Simulation summary

DFT (LDA) gives orthorhombic Lu3Ni2O9Ta in P2_12_12_1 (compare: mixture) a DFT-LDA atomic volume of 10.58 A^3/atom, a LDA-calculated formation enthalpy ΔH_f at 0 K of -2.912 eV/atom and a largest atomic magnetic moment in the local density approximation of 1.30 Bohr magnetons.
DFT-r2SCAN predicts that cubic Cs2I6InSb in Fm-3m has a cell volume per atom of 47.9 A^3/atom.
diffusion Monte Carlo on cohesion (with LDA's fixed nodes) predicts that Ca3Al2As4 in C2/c has a DMC cohesive energy of 3.74 eV/atom.
r²SCAN+U predicts that orthorhombic CoF3Ne in Cmmm has a maximum magnetic moment on an individual atom of 3.13 Bohr magnetons, a saturation magnetisation μ_0M_s of 0.00 T and a ferromagnetic stabilization energy relative to the lowest competing magnetic order of -229 meV per magnetic atom.
DFT-PBE predicts that La2GeI2 in R-3m has a ρ of 4.88 g/cm^3, an energy above the convex hull of competing phases of -21 meV/atom and a cohesive energy of 4.27 eV/atom.
DFT-PBE gives Ni5Al3Si2 in I4/m a cell volume per atom of 11.7 A^3/atom.
PBEsol+DMFT at 600 K with a fixed double counting, paramagnetic gives cubic CdS4Ti2 in Fd-3m (double counting: fixed, kelvin: 600) a charge gap of the paramagnetic DMFT solution of 0.0 eV, a m*/m_DFT from DMFT of 1.8, a DMFT electronic specific heat coefficient per formula unit of 31.0 mJ/(mol K²), a largest long-time local moment (z component, paramagnetic DMFT) of 0.6 Bohr magnetons and a largest equal-time local moment ⟨m_z²⟩^(1/2) from dynamical mean-field theory (DMFT) of 1.54 Bohr magnetons.
DFT-r2SCAN gives tetragonal CdCs2Cu3Se4 in P4_2/mcm a cell volume per atom of 25.7 A^3/atom.
r²SCAN+rVV10 predicts that La3O3TeI in P4/nmm has a cell volume per atom of 23.7 A^3/atom.
r²SCAN+U gives Na2CoO3 in C2/m a calculated smallest valence-to-conduction band separation at the same k-point of 1.56 eV.
DFT-r2SCAN predicts that cubic Be3Ga4Ir4Nb4 in P-43m has an enthalpy of formation of -0.38 eV/atom.
DFT-r2SCAN predicts that CrBO3 in R-3c has a cell volume per atom of 8.7 A^3/atom. When it is measured, the volume is 8.59 Å³/atom (diffraction).